tetragonal BiHf2KO6 (P4mm, tetragonal) by r2SCAN meta-GGA (remark: doubtful) => formation energy -2.86 eV/atom
rhombohedral Ga2O3 (R3m, rhombohedral) by DFT (PBEsol) => lowest optical phonon at the zone centre (negative if imaginary) 126.2 cm⁻¹, mean lattice thermal conductivity at 300 K 7.909 W/(m K), lattice thermal conductivity across the c axis at 300 K 7.909 W/(m K), lattice thermal conductivity along the c axis at 300 K 7.908 W/(m K), mean lattice thermal conductivity at 300 K with a single isotope of each element 7.949 W/(m K) [experimental value: Ga2O3 (β, C2/m): thermal conductivity = 21 W/(m K), thermal conductivity = 0.2 W/(cm K)]
Ti2GaN (R-3m) by DFT (PBEsol) => elastic constant C13 100.5 GPa, elastic constant C33 297.8 GPa, elastic constant C44 99.74 GPa, Drude plasma energy (mean over directions) 3.613 eV, Drude plasma energy (in the basal plane) 3.573 eV, Drude plasma energy (along c) 3.692 eV
orthorhombic Al4GeO10Ti (Amm2, orthorhombic) by HSE06 hybrid DFT => volume 10.0 Å³/atom
orthorhombic Au3Cu (Cmmm, orthorhombic) by HSE03 => density of states within about 0.2 eV of the Fermi level 0.260 states/eV per atom, mean Fermi velocity 12.13 10⁵ m/s
rhombohedral AgLuSSe (R-3m, rhombohedral) by r2SCAN meta-GGA => density 7.277 g/cm³, mean distance to the nearest neighbour 2.680 Å, lattice constant a 4.320 Å, lattice constant c 33.36 Å, mean distance from the Lu site to its 7 nearest neighbours 2.835 Å
orthorhombic AlBi3Ga3N (Pmm2, orthorhombic) by PET-OMat-S (machine-learned potential) => formation energy 0.00 eV/atom
tetragonal AlGaTi (P4/nmm, tetragonal) by r2SCAN-L (remark: doubtful: it includes the strain energy of another functional's geometry) => formation energy -0.34 eV/atom
tetragonal KNbO3 by PET-MAD-S 1.6 (machine-learned potential) (remark: without LO-TO splitting) => highest zone-center phonon 608 cm-1 [experimental value: KNbO3 (orthorhombic perovskite, Amm2): highest zone-centre phonon = 600 cm⁻¹ (ceramic, 300 K, Raman)]
AgIr2Cu (P4/mmm) by DFT (PBEsol) => elastic Debye temperature 272.7 K
monoclinic GeKMg3P4Rb (P2, monoclinic), +1.2% uniaxial strain along [001] by MGGAC => calculated smallest direct gap 2.124 eV
hexagonal AuSbSr (P-6m2, hexagonal) by HSE06 hybrid DFT (remark: without LO-TO splitting) => highest zone-center phonon 150 cm-1
CaLaNiCu (Amm2) by DFT (PBEsol) => calculated band gap 0.00 eV
monoclinic Cl5Cs2FKPd (Cm, monoclinic) by SevenNet-l3i5 (machine-learned potential) => bulk modulus 17 GPa
trigonal S2Te4Ti3 (P3m1, trigonal), at 6 GPa by rVV10 (remark: doubtful: the average over energy may be far from the value at the Fermi level itself, and can even change the other way) => density of states within about 0.2 eV of the Fermi level 0.479 states/eV per atom
RbSrSb (P4/nmm) by PET-OMat-S (machine-learned potential) => volume 46.6 Å³/atom